DFT results

We ran PBE+D3(BJ) on face-centered cubic gold and found that its density of states within about 0.2 eV of the Fermi level is 0.280 states/eV per atom and its mean Fermi velocity is 13.54 10⁵ m/s.
When hcp cadmium metal (P6_3/mmc, no. 194) is calculated with PBE (remark: doubtful), the density of states within about 0.2 eV of the Fermi level is 0.254 states/eV per atom.
We ran LDA on FeB-type MnB (Pnma) and found that its net magnetic moment is 0.93 μB/atom. When it is measured, the saturation moment per atom is 0.9182 μB (powder, magnetometry).
We ran PBE on a Ta-for-Ir substitution (Ta_Ir) in post-perovskite calcium iridate (site fraction 1/6) (remark: doubtful) and found that its net spin moment of the cell is 1.959 μB.
When a neutral F vacancy (next to 1 Sn) in Tl4GeSnF12 (P-3m1) (36-atom cell, from the pure elements) is calculated with r2SCAN, the formation energy is 4.73 eV.
We ran PW91 on a film with its surfaces parallel to the (001) planes of Ni2Cu3 (~13 Å thick ({110} of the parent cubic lattice)) and found that its density of states within about 0.2 eV of the Fermi level is 1.037 states/eV per atom, its spin polarisation near the Fermi level is -46.86 % and its largest spin moment on one atom is 0.386 μB.
We ran PW91 on the (110) surface of RuCuAl (F-43m) (4.0 Å film) and found that its ionization energy is 4.30 eV.
When cubic elemental iron(111) surface (Fm-3m, no. 225) (7.9 Å slab) is calculated with EAM (force field), the surface energy is 1.43 J/m2. As measured, Fe (δ, Im-3m) has a mean surface energy of 2.22 J/m² (high temperature, near melting point).
When a freestanding sheet of monoclinic BiSbTe3 (P2_1/m, no. 11) (2-layer slab) is calculated with PBE+D3, the calculated band gap is 0.49 eV.
When a neutral In-on-As antisite defect (In_As) in rhombohedral InGaPAs (R3m, no. 160) (28 atoms per supercell) is calculated with PBEsol, the calculated widest gap near the Fermi level is 0.389 eV and the calculated gap between filled and empty levels is 0.000 eV.
We ran PBEsol on rock-salt zirconium monocarbide (Fm-3m, no. 225) and found that its density of states within about 0.2 eV of the Fermi level is 0.157 states/eV per atom and its mean Fermi velocity is 5.570 10⁵ m/s.
We ran rVV10 on orthorhombic MnCrAl2O4Cl4 (Fmm2, no. 42) and found that its net magnetic moment is 0.58 μB/atom.
We ran AM05 on rhombohedral lithium bismuthate (R-3c, no. 167) and found that its calculated band gap is 0.33 eV. Measurements on LiBiO3 (Pccn) find an optical gap of 1.8 eV (diffuse reflectance).
We ran MACE-MPA-0+D3(BJ) (machine-learned potential) on HfZrSiGeO8 (I-4) and found that its volume is 10.2 Å³/atom.
When a freestanding sheet of tetragonal ZnGeSb2 (P-4m2, no. 115) (layer number N = 1) is calculated with rev-vdW-DF2, the formation energy is 0.30 eV/atom.
We ran WC on Pt2Mo-type VNi2(001) surface (15.0 Å slab) and found that its work function is 4.46 eV.